Simulation summary

compound  symmetry  system  measured  method  remark  result
CrTaC₂  P4/mmm, no. 123  pressurized to 5 GPa  -  LAK  -  theoretical band gap 0.0 eV
ordered Si₀.₅Ge₀.₂₅Sn₀.₂₅  P-4m2, no. 115  +1% (001) biaxial strain  -  GFN1-xTB (tight binding)  -  lowest optical phonon at the zone centre (negative if imaginary) 44.58 cm⁻¹
GaAuSeTe  I2₁2₁2₁, no. 24  -  -  PBEsol+D3  -  energy of formation -0.1 eV per atom
AgIrRu₂  Pmm2, no. 25  -0.5% (001) biaxial strain  -  PBEsol  -  lattice constant a 2.699 Å; lattice constant b 17.62 Å; lattice constant c 4.793 Å; density 14.63 g/cm³; mean distance to the nearest neighbour 2.628 Å; shortest distance from Ru to its first shell of neighbours 2.577 Å
ordered Zr₀.₇₅Hf₀.₂₅O₂  I-42m, no. 121  -  -  TPSS  doubtful: it includes the strain energy of another functional's geometry  energy of formation -3.5 eV per atom
Hf₂YLaO₇  Imma, no. 74  -  -  SevenNet-l3i5 (machine-learned potential)  -  energy of formation -3.6 eV per atom
In₃Sb₂As  P3m1, no. 156  +2.25% shear deformation between [0001] and [11-20]  -  B3LYP  doubtful: the run may have ended in a false, metastable or unconverged electronic or spin state  theoretical smallest direct gap 0.525 eV
InGa2AlO6  Cm  -  -  PBE+D3  -  energy of formation -2.0 eV per atom
brookite TiO₂  -  -  volume = 10.72 Å³/atom (diffraction)  SevenNet-l3i5+D3(BJ) (machine-learned potential)  -  volume 11 Å³ per atom
VTiHf₂N₄  Cmmm, no. 65  -  -  PBEsol  -  theoretical band gap 0.0 eV
LuYSi₂O₇  C2, no. 5  -  -  SevenNet-0 (machine-learned potential)  without LO-TO splitting  top optical phonon 1050 cm⁻¹
InBAsSb  R3m, no. 160  -  -  PET-OMAD-S (machine-learned potential)  -  bulk modulus 67 GPa
InSbSeTe₂  -  sheet  -  PBEsol  doubtful  mean electron mass 0.26 electron masses
NbTa₂C₃  P-6m2, no. 187  [0001] axis strained by -3%, remaining dimensions unchanged  -  r2SCAN  -  density of states within about 0.4 eV of the Fermi level 0.391 states/eV per atom
GeZrO₃  Amm2, no. 38  -  -  HSE06@PBE  -  theoretical smallest direct gap 4.174 eV
ordered Sn₀.₅Ge₀.₅O₂  Cmmm, no. 65  uniaxially strained by +0.75% along [010]  -  PET-MAD-S 1.6 (machine-learned potential)  -  energy relative to the unstrained cell 0.786 meV/atom; uniaxial stress, positive in tension 3.136 GPa
NbLuO₄  P-4m2, no. 115  -  -  MACE-MPA-0 (machine-learned potential)  without LO-TO splitting  top optical phonon 629 cm⁻¹
TiCr₃Si₄  R3, no. 146  using the Cr₃MnSi₄ cell parameters  -  PBEsol  -  density of states within about 0.2 eV of the Fermi level 0.667 states/eV per atom
NiCo2AgAl2  P-4m2  -  -  SevenNet-0 (machine-learned potential)  without LO-TO splitting  top optical phonon 516 cm⁻¹
ZnPbSeTe  R3m, no. 160  -  -  LDA  -  mean electron mass 0.44 electron masses
ReSTe  P-6m2, no. 187  pressurized to 8 GPa  -  PBE+D3(BJ)  -  density of states within about 0.2 eV of the Fermi level 0.734 states/eV per atom; spin polarisation near the Fermi level 12.32 %
4H-Ge  -  +3% (0001) biaxial strain  -  GFN1-xTB (tight binding)  -  theoretical band gap 0.0 eV
MoWSe₂Te₂  P-6m2, no. 187  biaxially strained by -2.25% in the (0001) plane, cell otherwise fixed  -  PBE+D3(BJ)  -  lowest optical phonon at the zone centre (negative if imaginary) 33.78 cm⁻¹
GaAlAsBi  I2₁2₁2₁, no. 24  +2% (001) biaxial strain  -  PBE0  doubtful: the run may have ended in a false, metastable or unconverged electronic or spin state  theoretical band gap 0.3 eV
monoclinic HfO₂  -  pressurized to 7.5 GPa  -  PBEsol  -  mean electron mass 1.28 electron masses
WBa₃O₆  R-3, no. 148  +0.8% (0001) biaxial strain  -  r2SCAN  -  theoretical band gap 3.4 eV
W3MoS7Te  -  sheet, +2.4% biaxial strain in its plane  -  revTPSS  -  hole mass (harmonic mean over directions) 1.631 m_e
galena (PbS)  Fm-3m, no. 225  -  volume = 26.15 Å³/atom (diffraction)  rev-vdW-DF2  -  volume 26 Å³ per atom
ordered GaSe₀.₇₅S₀.₂₅  P3m1, no. 156  -  -  PBE+D3(BJ)  -  theoretical smallest direct gap 0.929 eV
high quartz (SiO₂)  -  biaxially strained by +1.5% in the (10-10) plane, cell otherwise fixed  unstrained SiO2 (phase not stated): band gap = 9.0 eV (300 K)  PBE+D3(BJ)  -  theoretical band gap 5.4 eV
V₂Ta₂CN₃  P3m1, no. 156  using the Ta₂Nb₂CN₃ cell parameters  -  SCAN  -  density of states within about 0.2 eV of the Fermi level 0.422 states/eV per atom
ordered Cd₀.₅Zn₀.₅O  Pmc2₁, no. 26  -  -  SevenNet-l3i5 (machine-learned potential)  -  volume 15 Å³ per atom